Computed values

ordered W$_{0.5}$Mo$_{0.5}$Te$_2$ [P$\bar{6}$m2] / r2SCAN+rVV10 (remark: doubtful) / hole mass (harmonic mean over directions) 0.544 m_e
NaBiO$_2$ (sodium bismuth oxide) [R$\bar{3}$m] / PBEsol / hole mass (harmonic mean over directions) 2.093 m_e
2H-WSe$_2$ [P6$_3$/mmc], -2% equibiaxial strain in (0001) / PBEsol (remark: doubtful) / hole mass (harmonic mean over directions) 0.962 m_e; vs observed: WSe2 (monolayer, P63/mmc): hole mass = 0.45 m_e (monolayer, temperature dependence of Shubnikov-de Haas oscillation amplitude)
Cu2PbO2 [C2/c], +4.5% shear strain between [100] and [010] / PBE (remark: doubtful) / hole mass (harmonic mean over directions) 1.528 m_e
ReO3-type ScF$_3$ / PBEsol (remark: doubtful) / hole mass (harmonic mean over directions) 3.697 m_e
HfZr3O8 [Pmm2] / PBEsol (remark: doubtful) / hole mass (harmonic mean over directions) 1.721 m_e
BaAg$_2$ZrTe$_4$ (barium silver zirconium telluride) [Cmm2] / r2SCAN / hole mass (harmonic mean over directions) 0.583 m_e / shear modulus (Hill average) 9.95 GPa / Young's modulus (Hill average) 25.84 GPa / Poisson's ratio (Hill average) 0.299 / longitudinal speed of sound in a polycrystal 2.483 km/s
ordered Ga$_{0.5}$Al$_{0.5}$N [Pmc2$_1$], uniaxial strain ∥ [010]: -1% / PBE / hole mass (harmonic mean over directions) 0.598 m_e / energy relative to the unstrained cell 1.033 meV/atom / uniaxial stress, positive in tension -2.950 GPa
GaTe (gallium telluride), two-dimensional structure, biaxial strain ε$_∥$ = -1% / LDA / hole mass (harmonic mean over directions) 2.224 m_e
TiSi2O6 [C222] / LDA / hole mass (harmonic mean over directions) 2.056 m_e
PbCdSSe [R3m], at 4 GPa / revPBE+D3(BJ) / hole mass (harmonic mean over directions) 0.426 m_e
TiO$_2$ (titanium oxide) [Fd$\bar{3}$m], -2.4% equibiaxial strain in (001) / PBEsol (remark: doubtful) / hole mass (harmonic mean over directions) 1.253 m_e; vs observed: unstrained TiO2 (anatase, I41/amd): hole mass = 0.8 m_e (298 K)
ordered In$_{0.5}$Ga$_{0.5}$S [P$\bar{6}$m2] / r2SCAN+D4 / hole mass (harmonic mean over directions) 0.413 m_e
CuSbI4 [P2/m] / r2SCAN (remark: doubtful) / hole mass (harmonic mean over directions) 0.806 m_e
In$_5$AlN$_6$ (indium aluminum nitride) [P31m] / LDA / hole mass (harmonic mean over directions) 0.180 m_e
ScGe$_2$SbTe$_5$ [P3m1], +3% [1$\bar{1}$00]/[0001] shear strain / rVV10 / hole mass (harmonic mean over directions) 0.165 m_e / energy relative to the unstrained cell 2.240 meV/atom / shear stress 0.744 GPa
HfSiO$_4$ [Fmmm] / r2SCAN (remark: doubtful) / hole mass (harmonic mean over directions) 1.774 m_e
Pb$_2$BiNbO$_6$ (lead bismuth niobium oxide) [Amm2], uniaxially strained by +2% along [001], zero transverse strain / PBE (remark: doubtful) / hole mass (harmonic mean over directions) 0.795 m_e
ordered Sn$_{0.75}$Ge$_{0.25}$O$_2$ [C2/m], uniaxial strain ∥ [100]: -3% / PBE / hole mass (harmonic mean over directions) 3.011 m_e / energy relative to the unstrained cell 4.258 meV/atom / uniaxial stress, positive in tension -3.633 GPa
ordered Sc$_{0.25}$In$_{0.5}$Al$_{0.25}$N [P$\bar{4}$2m] / r2SCAN (remark: doubtful) / hole mass (harmonic mean over directions) 1.491 m_e
ordered Mg$_{0.6}$Cd$_{0.4}$O [Immm], +3% (001) biaxial strain, out-of-plane dimension fixed / LDA / hole mass (harmonic mean over directions) 1.594 m_e / energy relative to the unstrained cell 20.23 meV/atom / mean in-plane stress, positive in tension 9.483 GPa
moissanite-6H (SiC) / r2SCAN / hole mass (harmonic mean over directions) 0.571 m_e; vs observed: hole mass = 1 m_e (6H)
KLaHf$_2$O$_6$ (potassium lanthanum hafnium oxide) [Pmm2] / LDA (remark: doubtful) / hole mass (harmonic mean over directions) 1.681 m_e
SrPbTi$_2$O$_6$ (strontium lead titanium oxide) [I$\bar{4}$2m], +1% (001) biaxial strain, out-of-plane dimension fixed / PBE (remark: doubtful) / hole mass (harmonic mean over directions) 1.692 m_e
ordered AlSe$_{0.5}$S$_{0.5}$, two-dimensional structure, biaxial strain ε$_∥$ = +1% / PBE / hole mass (harmonic mean over directions) 2.620 m_e / energy relative to the unstrained cell 1.656 meV/atom / mean in-plane stress, positive in tension 0.936 N/m
β-quartz GeO2 [P6222] / mBJ (remark: doubtful) / hole mass (harmonic mean over directions) 6.872 m_e
ordered InSe$_{0.5}$S$_{0.5}$, two-dimensional structure / PBE (remark: doubtful) / hole mass (harmonic mean over directions) 3.498 m_e
InGaSSe, sheet, +1% biaxial strain in its plane / LDA / hole mass (harmonic mean over directions) 2.318 m_e
KYHf2O6 [Amm2], at 15 GPa / PBEsol / hole mass (harmonic mean over directions) 1.392 m_e
Pb$_2$HfSnO$_6$ (lead hafnium tin oxide) [P4/mmm], in the unit cell of Pb$_2$TiSnO$_6$ / PBE / hole mass (harmonic mean over directions) 0.451 m_e
SbFeO$_2$F$_2$ [C2/c], -1% equibiaxial strain in (100) / r2SCAN (remark: doubtful) / hole mass (harmonic mean over directions) 1.273 m_e
HgCl$_2$ (mercury chloride), two-dimensional structure / r2SCAN / hole mass (harmonic mean over directions) 1.379 m_e